{"compound": "Zn₂Ga₂O₅", "space_group": "#194", "system": "on the lattice of Zn2In2O5", "method": "DFT-PBE", "calculated band gap [eV]": 0.47}
{"compound": "B32 NaTl", "method": "DFT-PBEsol", "calculated band gap [eV]": 0.00}
{"compound": "Cu₃PSb", "space_group": "#187", "method": "rev-vdW-DF2", "calculated band gap [eV]": 0.00}
{"compound": "SiGe5N8", "space_group": "Pm", "system": "+1.5% biaxial strain in the (010) plane", "method": "DFT (LDA)", "calculated band gap [eV]": 2.31}
{"compound": "rutile TiO₂", "method": "GW (G0W0@PBE)", "calculated band gap [eV]": 3.06, "experimental value": "band gap 3.0 eV (rutile)"}
{"compound": "Sb₂STe₂", "system": "nanosheet, +0.75% biaxial strain in its plane", "method": "PBE+D2", "calculated band gap [eV]": 0.86}
{"compound": "AgBi2", "space_group": "R-3m", "method": "AM05", "calculated band gap [eV]": 0.00, "experimental value": "AgBi2 (phase not stated): band gap 0 eV (a metal, no gap)"}
{"compound": "YZnSn", "space_group": "#46", "method": "WC", "calculated band gap [eV]": 0.00}
{"compound": "MgI₂", "space_group": "#166", "method": "DFT (LDA)", "calculated band gap [eV]": 3.00}
{"compound": "In₄GaPSb₄", "space_group": "#8", "method": "DFT-PBE", "calculated band gap [eV]": 0.00}
{"compound": "ordered W₀.₇₅Mo₀.₂₅S₂", "space_group": "#187", "system": "+3% biaxial strain in the (0001) plane", "method": "HSE06@PBE", "calculated band gap [eV]": 0.95, "experimental value": "W0.75Mo0.25S2 (alloy, P63/mmc): band gap 2.27 eV (1 layer, 300 K, scanning tunnelling spectroscopy)"}
{"compound": "β-quartz SiO₂", "system": "+1% biaxial strain in the (11-20) plane", "method": "DFT-HSE06", "calculated band gap [eV]": 7.49, "experimental value": "unstrained SiO2 (phase not stated): band gap 9.0 eV (300 K)"}
{"compound": "PbTe", "space_group": "#194", "system": "-4.5% biaxial strain in the (0001) plane, other dimensions held", "method": "B3PW91", "remark": "doubtful: the run may have ended in a false, metastable or unconverged electronic or spin state", "calculated band gap [eV]": 0.00, "experimental value": "unstrained PbTe (cubic, Fm-3m): band gap 0.31 eV (298 K)"}
{"compound": "Ba₂CaHf₃O₉", "space_group": "#164", "method": "DFT-PBEsol", "calculated band gap [eV]": 3.59}
{"compound": "GaAlB₂N₄", "space_group": "#8", "system": "-3% biaxial strain in the (100) plane", "method": "GW (G0W0@PBE)", "calculated band gap [eV]": 5.49}
{"compound": "ordered Zr₀.₂₅Hf₀.₇₅Si", "space_group": "#25", "method": "DFT-PBEsol", "calculated band gap [eV]": 0.00}
{"compound": "AgSeVO5", "space_group": "Pbcm", "system": "-1.5% biaxial strain in the (100) plane", "method": "DFT-PBEsol", "calculated band gap [eV]": 0.46}
{"compound": "ordered Mg₀.₅Zn₀.₅O", "space_group": "#8", "system": "+1.5% uniaxial strain along [100], other dimensions held", "method": "DFT-PBE", "calculated band gap [eV]": 1.84, "experimental value": "Mg0.5Zn0.5O (alloy): band gap 4.5 eV (film)"}
{"compound": "MnFePd₃Ni₃", "space_group": "#38", "system": "-0.75% uniaxial strain along [010]", "method": "DFT-PBE", "calculated band gap [eV]": 0.00}
{"compound": "TiNbCr₂C₂", "space_group": "#99", "method": "DFT-PBE", "calculated band gap [eV]": 0.00}
{"compound": "PbBaZr₂O₆", "space_group": "#123", "method": "DFT-HSE06", "calculated band gap [eV]": 4.58}
{"compound": "MgAg₂In", "space_group": "#225", "system": "-4.5% uniaxial strain along [111], other dimensions held", "method": "DFT-PBEsol", "calculated band gap [eV]": 0.00}
{"compound": "GeSi3O8", "space_group": "C2/m", "method": "GW (G0W0@PBE)", "calculated band gap [eV]": 6.16}
{"compound": "CaMg₂Bi₂", "space_group": "#164", "system": "+1.5% uniaxial strain along [0001]", "method": "DFT-PBEsol", "calculated band gap [eV]": 0.63}
{"compound": "LaBiAl₂O₆", "space_group": "#164", "system": "on the lattice of LaYAl2O6", "method": "revTPSS", "calculated band gap [eV]": 2.17}
{"compound": "hexagonal Pd₂Si", "method": "DFT (LDA)", "calculated band gap [eV]": 0.00, "experimental value": "band gap 0 eV (a metal, no gap)"}
{"compound": "AgLuS₂", "space_group": "#166", "system": "on the lattice of KLuS2", "method": "PBE0@PBE", "calculated band gap [eV]": 3.01}
{"compound": "Ba₂LaTaO₆", "space_group": "#25", "system": "at 4 GPa", "method": "HSE06@PBE", "calculated band gap [eV]": 4.23}
{"compound": "GaAs", "system": "-3% biaxial strain in the (001) plane, other dimensions held", "method": "GW (G0W0@PBEsol)", "calculated band gap [eV]": 1.29, "experimental value": "unstrained GaAs (zincblende, F-43m): band gap 1.42 eV (300 K, spectroscopic ellipsometry)"}
{"compound": "h-MgO", "space_group": "#194", "system": "-2.4% biaxial strain in the (11-20) plane", "method": "SCAN", "calculated band gap [eV]": 4.23, "experimental value": "unstrained MgO (NaCl type, Fm-3m): band gap 8.0 eV"}
{"compound": "Cu₂InAlO₄", "space_group": "#164", "method": "HSEsol", "calculated band gap [eV]": 2.02}
{"compound": "WRe2S3Se3", "system": "sheet, -1% biaxial strain in its plane", "method": "HSE06@PBE", "calculated band gap [eV]": 0.73}